[GGA-PBEsol] KLi₂IrH₆ [P3̄m1]: volume = 13.0 Å³/atom
[GGA-PBEsol] PuF₃ [P6₃/mmc], uniaxial strain ∥ [112̄0]: +0.8%: net moment = 1.25 μB/atom
[r2SCAN-L] WMoAuAl₅ [Pmm2]: energy of formation = -0.26 eV/atom
[PET-OMat-S (machine-learned potential)] Cu₂InSn [Amm2]: elastic Debye temperature = 228.9 K
[GGA-PBEsol] TiCoGe [P6̄2m], P = 5 GPa: volume = 12.9 Å³/atom
[AK13] Ba6Ni5O15 [R32], +2% biaxial strain in the (10-10) plane: largest spin moment on one atom = 1.607 μB
[LDA] In₃AlN₃As [Pm]: volume = 16.5 Å³/atom
[PET-OMat-S (machine-learned potential)] mawsonite (Cu₆Fe₂SnS₈), biaxially strained by -1.5% in the (001) plane (remark: not the ground state): volume = 17.7 Å³/atom; vs experimental value: unstrained Cu6Fe2SnS8 (P-4m2): volume 18.22 Å³/atom (diffraction)
[GAM] Lu2AsSb [R-3m], on the lattice of Y2AsSb: density of states within about 0.2 eV of the Fermi level = 0.174 states/eV per atom, mean Fermi velocity = 6.687 10⁵ m/s
[MACE-MPA-0 (machine-learned potential)] Ti₄CuAl [P4/mmm]: bulk modulus = 127 GPa
[HSE] Ba4SSe3 [Cmmm] (remark: doubtful): mean electron mass = 0.41 m_e
[r2SCAN+D3(BJ)] 6R-TaS₂ [R3m], biaxially strained by -4.5% in the (0001) plane: lattice constant a = 3.191 Å, lattice constant c = 36.27 Å, density = 7.634 g/cm³, mean distance to the nearest neighbour = 2.434 Å, shortest distance from S to its first shell of neighbours = 2.432 Å, longest distance from S to its first shell of neighbours = 2.437 Å; vs experimental value: unstrained TaS2 (6R, R3m): a = 3.335, c = 35.85 Å; unstrained TaS2 (hexagonal): density 6.86 g/cm³ (298 K)
[GGA-PBEsol] K₂MnBr₄ [I4/mmm] (remark: not the ground state): elastic Debye temperature = 163.1 K
[GGA-PBEsol] Ba₂HfGeO₆ [P4/mmm], +2% [100] uniaxial strain, lateral dimensions fixed: energy relative to the unstrained cell = 4.785 meV/atom, uniaxial stress, positive in tension = 5.622 GPa
[OFR2] CaPb₂S₃ [P3̄m1]: mean electron mass = 0.25 m_e
[optB88-vdW] C₆H₁₈BGaO [P2₁/c], P = 1 GPa: mean electron mass = 0.92 m_e
[SOGGA] Ir₂CoPdSi₂ [P3m1], under biaxial strain of -3% in the (0001) plane, other dimensions fixed: net moment = 0.10 μB/atom
[GGA-PBEsol] MgSiN2 [Cm], on the lattice of MgGeN2: mean electron mass = 0.28 m_e
[GGA-PBEsol] Nb₃SnTe₆ [P6₃22]: volume = 28.2 Å³/atom
[HSE] Sr₆AsP₂At₃ [C2/c]: energy of formation = -1.64 eV/atom
[r²SCAN] Hf3TiCr2Si4 [Amm2]: volume = 15.5 Å³/atom
[HSE] dolomite-type MgCdC2O6 [R-3]: calculated smallest direct gap = 6.463 eV
[mBJ] C₁₀H₅Cl₂NO₂ [P1̄]: calculated smallest direct gap = 3.454 eV
[rVV10] TiAs₄ [Cmmm]: bulk modulus = 69 GPa
[rSCAN] Ag2In3Sn [C2/m]: energy of formation = 0.08 eV/atom
[BEEF-vdW] Zr₄GaSiC₂ [P6̄m2], biaxially strained by +2.4% in the (101̄0) plane: density of states within about 0.2 eV of the Fermi level = 0.374 states/eV per atom
[PET-MAD-S 1.6 (machine-learned potential)] KLiZnS₂ [I4̄m2]: volume = 20.5 Å³/atom
[GGA-PBEsol] K₂SBr₃F₃ [Fmm2]: onset of strong absorption (10 per μm) = 1.903 eV, reflectance at 589 nm = 35.10 %, refractive index at 589 nm = 2.818, extinction coefficient at 589 nm = 1.671, refractive index at 193 nm = 1.651, extinction coefficient at 193 nm = 0.428
[r2SCAN+rVV10] C₂H₈MnN₂O₄Te₂ [P2₁/c], P = 8 GPa: hole mass (harmonic mean over directions) = 0.727 m_e, largest spin moment on one atom = 4.226 μB
[GGA-PBEsol] Mg₂SnHg₂S₅ [R3m]: volume = 19.9 Å³/atom
[GGA-PBEsol] MnFeCoNi [Pmmm], at 3 GPa: volume = 10.4 Å³/atom
[MN15-L] SiCl₄ [I4̄3m], P = 2 GPa: mean electron mass = 0.50 m_e